LAK run on trigonal O2 Ti1 in P3221 finished: volume = 20.0 Å³ per atom [observed: O2 Ti1 (P42/mnm): volume 10.39 Å³/atom (300 K, diffraction)]